Computed values

Pb2ZrSnO6 (I4/m) by GGA-PBEsol => CBM effective mass 0.31 m_e
Al1 Ga2 O6 Sc1 (R3, No. 146) by GGA-PBE => calculated band-gap energy 3.38 eV
CdI2-type PtSe2 by PBE+D3(BJ) => density of electronic states g(E) within roughly 0.2 eV on either side of the Fermi level 0.239 states/eV per atom, ⟨v_F⟩ 4.747 10⁵ m/s
TiV (Pmmn) by PET-MAD-S 1.6 (machine-learned potential) => V/N 15.1 Å³/atom
ordered Cd0.75Zn0.25O (Cm, No. 8) by LDA => V/N 14.5 Å³/atom
Ba2 O6 Ti1 Zr1 (Amm2, No. 38), (001) in-plane biaxial strain of +3% by GGA-PBE => CBM effective mass 1.64 m_e
Ge1 O8 Si1 Zr2 (I-4, No. 82), (100) in-plane biaxial strain of +2%, no out-of-plane cell relaxation by rigid-ion Morse (force field) => total energy per atom referenced to zero strain 13.70 meV/atom, average in-plane stress (tensile positive) 9.994 GPa
HgIn (R-3m), -1.2% biaxial strain in the (0001) plane by r²SCAN (remark: doubtful: the k-mesh, or the interpolation on it, may be too coarse) => lattice constant a 3.644 Å, c-axis lattice parameter 13.20 Å, density ρ 10.35 g/cm³, average nearest-neighbor distance 3.044 Å, min. Hg–1NN distance 3.044 Å, distance from mercury to the furthest atom in its first coordination sphere 3.044 Å [experiment: unstrained HgIn (R-3m): a = 3.592, c = 13.072 Å (diffraction)]
C1 N1 Ti2 (P-3m1, No. 164) by GGA-PBE => V/N 9.9 Å³/atom
IrNi3Ge2Si2 (Pm), +1.5% biaxial strain in the (100) plane by GGA-PBE => density of electronic states g(E) within roughly 0.2 eV on either side of the Fermi level 0.321 states/eV per atom, total energy per atom referenced to zero strain 3.449 meV/atom, average in-plane stress (tensile positive) 2.699 GPa
Ge2 Si1 Sn1 Zn8 (I4/mmm, No. 139) by PET-OMat-S (machine-learned potential) => V/N 19.1 Å³/atom
α-cristobalite GeO2 by LDA => V/N 13.8 Å³/atom [experiment: GeO2 (P42/mnm): volume = 9.20 Å³/atom (diffraction)]
Cd2 S1 Te2 Zn1 (P3m1, No. 156) by RPBE => bulk modulus B_0 36 GPa
Ca3 Mn1 O6 Zn1 (R-3c, No. 167) by PBE+U => calculated k-mesh bandgap (can be wider than the actual bandgap, values under 0.1 eV given as 0) 2.40 eV
Ca3ZnCrO6 (R-3c) by r²SCAN => net spin moment 0.00 μB/atom
Cu (Fm-3m) by PBE+rVV10L => bulk modulus B_0 146 GPa [experiment: bulk modulus = 142 GPa (fcc)]
Ge1 Sb2 Se4, 2D sheet, in-plane uniaxial ε = -1%, ⊥ shortest lattice translation by rev-vdW-DF2 => total energy per atom referenced to zero strain 0.543 meV/atom, uniaxial stress (tension positive) -0.871 N/m
ordered AlP0.5As0.5 (P-4m2, No. 115), +4.5% shear deformation between [001] and [110] by PBE+D3 => total energy per atom referenced to zero strain 7.753 meV/atom, shear stress 2.531 GPa
ordered W0.75Mo0.25Te2 (P-6m2, No. 187) by r2SCAN+rVV10 => V/N 25.7 Å³/atom
O10 Ta3 V1 (Pm, No. 6) by GGA-PBEsol (remark: doubtful) => CBM effective mass 2.40 m_e
As2 Ga4 In1 P3 (R3m, No. 160), (10-10) in-plane biaxial strain of +2%, no out-of-plane cell relaxation by GGA-PBEsol => direction-averaged hole mass m_h (harmonic mean) 0.101 m_e, total energy per atom referenced to zero strain 9.166 meV/atom, average in-plane stress (tensile positive) 3.312 GPa
AlTaSe4 (I41md) by r²SCAN => formation energy -0.72 eV/atom
Hf1 O6 Sr2 Ti1 (P4/mmm, No. 123), pressure: 3 GPa by GGA-PBE => lattice constant a 4.035 Å, c-axis lattice parameter 8.003 Å, density ρ 6.340 g/cm³, average nearest-neighbor distance 2.141 Å, min. Ti–1NN distance 1.923 Å, distance from titanium to the furthest atom in its first coordination sphere 2.018 Å
Hf1 O5 W1 (Pm, No. 6), (001) in-plane biaxial strain of +2%, no out-of-plane cell relaxation by GGA-PBE => total energy per atom referenced to zero strain 11.87 meV/atom, average in-plane stress (tensile positive) 6.562 GPa